Crystal; Symmetry; System; Functional; Theoretical bandgap [eV]; lab value
ScGaAlN3; P3m1; +0.5% uniaxial strain along [1-100]; DFT (PBEsol); 1.26; -
Fr2NaTlF6; Fm-3m; -; hybrid DFT (HSE06); 5.56; -
CsRb2Cl3; P-3m1; -; DD-r2SCANH; 8.37; -
B2PSb; No. 160; +2% uniaxial deformation along [11-20], cell otherwise fixed; M06-SX; 0.75; -
TlInZnSiTe4; No. 23; +1.5% uniaxial deformation along [100], cell otherwise fixed; hybrid DFT (HSE06); 0.65; -
MgMoO4; No. 63; -; sX-LDA; 5.19; MgMoO4 (C2/m): optical gap 4.97 eV (the energy at which the edge's Urbach tails converge, from 100 to 500 K, by optical absorption, on a single crystal)
RbBrF2; P63/mmc; -; DFT (r2SCAN); 3.40; -
IrPtNiAl3; P4mm; -; DFT (PBEsol); 0.00; -
RuO2; P42/mnm; +1% uniaxial strain along [100]; HSE12s; 0.00; unstrained RuO2 (rutile, P42/mnm): band gap 0 eV (metallic, no gap)
MnO; No. 36; -; DFT (r2SCAN); 0.65; MnO (Fm-3m): band gap 3.7 eV
TaGaSeCl4; C2; -; hybrid DFT (HSE06); 2.49; -
Mn2Al2Ge; No. 164; -; DFT (PBEsol); 0.00; -